DFT results

formula	space group	system	method	remark	result	measured
tetragonal NbRu	-	+2.4% axial strain in the [110] direction	PET-OMat-S (machine-learned potential)	-	volume 16 Å³ per atom	unstrained NbRu (P4/mmm): volume = 15.21 Å³/atom (diffraction)
NiSi2	Fm-3m	-	revPBE	-	volume 14 Å³ per atom	volume = 13.17 Å³/atom (diffraction)
Cu2InGaO4	P-3m1	+1.2% biaxial strain in the (0001) plane	DFT (PBEsol)	-	strain normal to the (0001) plane -0.646 %	-
monoclinic Hg₄S₃Te	Cm	-	PET-MAD-S 1.6 (machine-learned potential)	-	volume 28 Å³ per atom	-
cubic WAl₂	Fm-3m	-	DFT (PBEsol)	-	energy of formation 0.7 eV per atom	-
rhombohedral SnSb₂Te₄	R-3m	-3.6% axial strain along [11-20] at fixed cross-section	rev-vdW-DF2	-	mean distance to the nearest neighbour 3.044 Å; shortest distance from Te to its first shell of neighbours 2.992 Å; longest distance from Te to its first shell of neighbours 3.187 Å	-
cubic Ca₂SbPSe₆	Fm-3m	-	DFT (PBE)	-	density of states within about 0.2 eV of the Fermi level 0.664 states/eV per atom	-
orthorhombic HfSi	Cmmm	Amm2 starting geometry	DFT-LDA	doubtful: it includes the strain energy of another functional's geometry	energy of formation -0.5 eV per atom	HfSi (Pnma): formation enthalpy = -142.26 kJ/mol, or -0.73719 eV/atom
In3PAsSb	Cm	+0.75% biaxial strain in the (001) plane	optB88-vdW	-	volume 31 Å³ per atom	-
tetragonal HfNbNi₂	P4/mmm	-	DFT (PBEsol)	-	calculated band gap 0.0 eV	-
4H-SiC	P6₃mc	-	SCAN	-	volume 10 Å³ per atom	SiC (24-layer polytype, R3m): volume = 10.37 Å³/atom (diffraction)
tetragonal Ti₂CoCu	P4/mmm	-	DFT (r2SCAN)	doubtful: it includes the strain energy of another functional's geometry	energy of formation -0.2 eV per atom	-